Computed values

1. NiO (P6$_3$mc), with the lattice vectors of ZnO: DFT (PBEsol) density of states within about 0.2 eV of the Fermi level 0.930 states/eV per atom, mean Fermi velocity 1.988 10⁵ m/s, spin polarisation near the Fermi level -67.17 %, largest spin moment on one atom 1.498 μB [expt.: unstrained NiO (Fm-3m): ordered moment 1.698 μB (for Ni, 300 K, neutron powder diffraction)]
2. TaReTe$_4$ (P-6m2): DFT (PBE) density of states within about 0.2 eV of the Fermi level 0.802 states/eV per atom